Simulation summary

| Crystal | Symmetry | System | measured | Functional | Remark | Result |
|---|---|---|---|---|---|---|
| ordered Sn0.5Si0.5O2 | P-421m | neutral Sn-on-Si antisite defect (Sn_{Si}), vs. pure elements, 24 atoms/cell | - | DFT-LDA | doubtful: it includes the strain energy of another functional's geometry | formation energy 2.9 eV |
| FeCo2Pt3 | C2/m | (010) surface, 3.8 Å film | - | WC | - | magnetic moment per atom 1.4 Bohr magnetons per atom |
| KCuS2 | Cmcm | - | - | GGA-PBEsol | - | arithmetic mean of the Voigt and Reuss shear moduli 7.63 GPa; Hill-averaged Young's modulus 20.32 GPa; isotropic Poisson ratio (VRH) 0.331; longitudinal wave speed c_L in a polycrystal 3.535 km s⁻¹; transverse sound velocity v_t of the polycrystalline aggregate 1.776 km s⁻¹ |
| CdBiS2Br (010) | C2/m | t_film = 4.0 Å | - | r²SCAN | - | ionization potential (IP) 6.6 eV |
| InGa2AlSb4 | Cm | - | - | r²SCAN | - | average distance d_avg from Sb to the 4 nearest atoms 2.708 Å |
| ScIn2N3 (100) | Cmc21 | t_film = 5.3 Å | - | GGA-PBE | - | theoretical energy gap 0.8 eV |
| D023 TiAl3 | - | - | - | MEAM (force field) | - | mean atomic volume 16 Å³ per atom |
| La4BiSb3 | Pm-3m | - | - | PBE+D3(BJ) | - | theoretical occupied-unoccupied gap 0.000 eV |
| ordered InSe0.5S0.5 | P-3m1 | - | - | DFT-LDA | - | harmonic mean of the directional hole effective masses 0.112 m_e |
| Hf3Si3N8 | R3 | neutral Cu interstitial (Cu_{i}), vs. pure elements, 28 atoms/cell | - | DFT-LDA | doubtful: it includes the strain energy of another functional's geometry | formation energy 3.1 eV |
| Rb4Au7Sn2 | R-3m | - | - | LAK | - | DOS near E_F (about ±0.4 eV) 0.245 states/eV per atom |
| Ag3TeS3Cl | R3m | - | - | rSCAN | doubtful: it includes the strain energy of another functional's geometry | ΔH_f -0.3 eV/atom |
| PtS | P42/mmc | P substituting for S, 12.5% P | PtS (tetragonal, B17, P42/mmc): band gap = 0.64 eV (polycrystal, thermal gap, p-type) | r²SCAN | - | theoretical width of the largest electronic gap close to E_F 0.543 eV; theoretical occupied-unoccupied gap 0.000 eV |
| ordered Cd0.5Zn0.5Se | P3m1 | - | Cd0.5Zn0.5Se (alloy, F-43m): band gap = 2.1 eV (experimental value quoted from Adachi's 2009 compilation) | PBE0@PBE | - | theoretical width of the largest electronic gap close to E_F 2.280 eV; theoretical occupied-unoccupied gap 2.280 eV |
| omega-phase Ti (10-10) | - | t_film = 6.6 Å | Ti (phase not stated): mean surface energy = 1.7 J/m² (high temperature, printed temperature unit doubtful) | rev-vdW-DF2 | doubtful: it includes the strain energy of another functional's geometry | specific surface energy 2.6 J/m² |
| SiO2 (110) | I-4 | t_film = 12.5 Å | SiO2 (amorphous): mean surface energy = 0.27 J/m² (surface enthalpy) | MACE-MPA-0 (machine-learned potential) | doubtful | specific surface energy 1.6 J/m² |